Calculations on BiGe2Sb3Te8 in Cm, monoclinic (uniaxial strain ∥ [100]: -2.4%) with PBEsol yield a lattice constant a of 13.06 Å, a lattice constant b of 6.019 Å, a lattice constant c of 12.26 Å, a density of 6.547 g/cm³, a mean distance to the nearest neighbour of 2.817 Å and a shortest distance from Ge to its first shell of neighbours of 2.718 Å. Calculations on FeCl3 in Pm-3m (at 6 GPa) with PBE yield a largest spin moment on one atom of 3.493 μB. In experiments on FeCl3 (R-3) at ambient pressure, the ordered moment is 4.3 μB (for Fe, 4.2 K, neutron diffraction). With TPSS, we obtain for InGa3Se2S2 in P3m1 (remark: doubtful: it includes the strain energy of another functional's geometry) a formation energy of -0.57 eV per atom. With PBE, we obtain for KTlI2 in P-3m1 an elastic constant C13 of 8.98 GPa, an elastic constant C33 of 20.47 GPa, an elastic constant C44 of 7.98 GPa, a Poisson's ratio (Hill average) of 0.306, a longitudinal speed of sound in a polycrystal of 2.062 km/s and a transverse speed of sound in a polycrystal of 1.091 km/s. Calculations on MoSeTe in R3m, rhombohedral (-2.4% equibiaxial strain in (0001)) with LDA (remark: without LO-TO splitting) yield a highest zone-center phonon of 329 cm⁻¹. With r2SCAN+rVV10, we obtain for N5NbTi4 in Immm, orthorhombic a density of states within about 0.2 eV of the Fermi level of 0.416 states/eV per atom. With PBEsol, we obtain for Heusler Ni2MnSn in Fm-3m (-0.75% biaxial strain in the (111) plane) a lattice constant a of 5.944 Å, a density of 9.206 g/cm³, a mean distance to the nearest neighbour of 2.565 Å, a shortest distance from Mn to its first shell of neighbours of 2.563 Å, a longest distance from Mn to its first shell of neighbours of 2.606 Å and a strain normal to the (111) plane of 0.557 %. Experimentally, unstrained Ni2MnSn (L2_1 (Heusler), Fm-3m) has a = 6.048 Å. Calculations on Li2O6SbTa in R3, rhombohedral with PBE yield a formation energy of -2.20 eV per atom. Calculations on K5RbS6 in Amm2, orthorhombic (-1.5% equibiaxial strain in (100)) with PBE+D3 yield a volume of 30.6 Å³ per atom. Calculations on SiSn in P6_3/mmc, hexagonal with PBE yield a volume of 22.9 Å³ per atom. Calculations on B6AlSb7 in Cm (-1.2% uniaxial strain along [100]) with PBE yield an energy relative to the unstrained cell of 1.262 meV/atom and a uniaxial stress, positive in tension of -1.669 GPa. Calculations on HgPb3Se4 in R-3m, rhombohedral with PBE yield a lowest optical phonon at the zone centre (negative if imaginary) of 24.80 cm⁻¹. Calculations on C3SiZr2 in Cm, monoclinic with PET-OMat-S (machine-learned potential) yield a formation energy of 0.21 eV per atom. With PBEsol, we obtain for a sheet of ZrSnSe2Te2 (+1.2% uniaxial strain along a shortest lattice vector) a work function of 5.43 eV. Calculations on InLuTe2 in I4/mcm, tetragonal with PBEsol yield a density of 7.305 g/cm³, a mean distance to the nearest neighbour of 3.061 Å, a lattice constant a of 8.117 Å, a lattice constant c of 7.521 Å and a mean distance from the In site to its 14 nearest neighbours of 3.691 Å. Calculations on As5Ga3In4P2 in R3m, rhombohedral (+1.2% equibiaxial strain in (0001)) with MACE-MPA-0 (machine-learned potential) yield an energy relative to the unstrained cell of 2.616 meV/atom and a mean in-plane stress, positive in tension of 1.304 GPa.